## Co4SiGe (space group Pmc21)
GGA-PBEsol results
ρ_calc: 8.729 g/cc
average nearest-neighbor distance: 2.305 Å
lattice parameter a: 3.713 Å
b: 7.058 Å
unit-cell parameter c: 4.884 Å
mean distance d_avg of the 13 nearest atoms from the Co site: 2.521 Å

## Ba2In3GaO8 (space group P3)
GGA-PBEsol results
enthalpy of formation: -1.88 eV/atom

## RaSnH6 (space group R-3, rhombohedral)
GGA-PBEsol results
cell volume per atom: 12.8 Å³ per atom

## GeBiTe3 (space group R-3, rhombohedral)
PBEsol+D3(BJ) results
enthalpy of formation: -0.13 eV/atom

## Pb5STe2Se2 (space group Imm2), +1.5% uniaxial strain along [010], other dimensions held
PET-OMAD-S (machine-learned potential) results
strain energy per atom: 2.347 meV atom⁻¹
longitudinal stress in uniaxial tension (+) or compression (−): 1.625 GPa

## Zr2MoGe2 (space group P4/mbm)
MS2 results
remark: doubtful: it includes the strain energy of another functional's geometry
enthalpy of formation: -0.78 eV/atom

## WMoO6, sheet, +0.8% biaxial strain in its plane
LDA+SOC results
remark: doubtful
electron affinity (EA): 6.94 eV

## ZrCu2Ga (space group P63/mmc, hexagonal)
HSE06 hybrid DFT results
calculated energy band gap: 0.00 eV

## Sc3Ni2Zn (space group P4/mmm, tetragonal)
HSE06 hybrid DFT results
remark: doubtful: it includes the strain energy of another functional's geometry
enthalpy of formation: -0.47 eV/atom

## SrLaRu2Ge2 (space group P4mm, tetragonal), applied [100]–[001] shear of +2.25%
r²SCAN+SOC results
calculated energy band gap: 0.00 eV

## ZrPo (space group P63/mmc, hexagonal)
GGA-PBEsol results
calculated energy band gap: 0.00 eV

## ScZrP2 (space group R-3m, rhombohedral)
r2SCAN meta-GGA results
lowest zone-center optical phonon frequency (negative if imaginary): 172.3 cm-1

## NbSn2PtS8 (space group P2/m, monoclinic)
r²SCAN+rVV10 results
enthalpy of formation: -0.65 eV/atom

## SrMoFeP2 (space group I-4m2, tetragonal)
TPSS results
cell volume per atom: 18.5 Å³ per atom

## Ba4Bi2S (space group I4/mmm, tetragonal), external pressure of 4.5 GPa
PBE0 results
calculated energy band gap: 1.60 eV

## BaMgC2N4 (space group R-3m, rhombohedral)
r2SCAN meta-GGA results
elastic modulus C11: 57.93 GPa
elastic modulus C12: 50.51 GPa
elastic modulus C13: 57.67 GPa
elastic modulus C33: 243.7 GPa
elastic modulus C44: 4.89 GPa

## Ca3ZrTiRuO9 (space group Amm2, orthorhombic)
HISS results
magnetization M: 0.13 μ_B/atom

## MoSn2 (space group Fddd, orthorhombic)
GGA-PBEsol results
cell volume per atom: 20.4 Å³ per atom

## C12H28NiP2Se4 (space group P21/c), at 1.5 GPa
rVV10 results
cell volume per atom: 9.6 Å³ per atom
experiment: C12H28NiP2Se4 (P21/c) at ambient pressure: volume 10.85 Å³/atom (100 K, diffraction)

## Ba2Zn7Tl (space group P-4m2, tetragonal)
r2SCAN meta-GGA results
enthalpy of formation: -0.20 eV/atom

## BiInSb2Te6 (space group Imm2), +1.2% shear strain between [001] and [010]
r2SCAN meta-GGA results
average nearest-neighbor distance: 3.097 Å
shortest bond length from In to its first coordination sphere: 3.164 Å
largest In–ligand distance in the first coordination shell: 3.220 Å

## KHgTlCl6 (space group P312)
HSE12s results
remark: doubtful
hole effective mass (harmonic mean over directions): 3.225 m_0

## Ta3Nb2CN4 (space group P3m1, trigonal)
PBEsol+DMFT results
largest long-lived d-shell local moment in the paramagnetic state: 0.076 μ_B
largest instantaneous d-electron local moment: 1.621 μ_B
quasiparticle mass enhancement 1/Z: 1.035

## WCo7 (space group Fm-3m, cubic)
GGA-PBEsol results
magnetization M: 0.96 μ_B/atom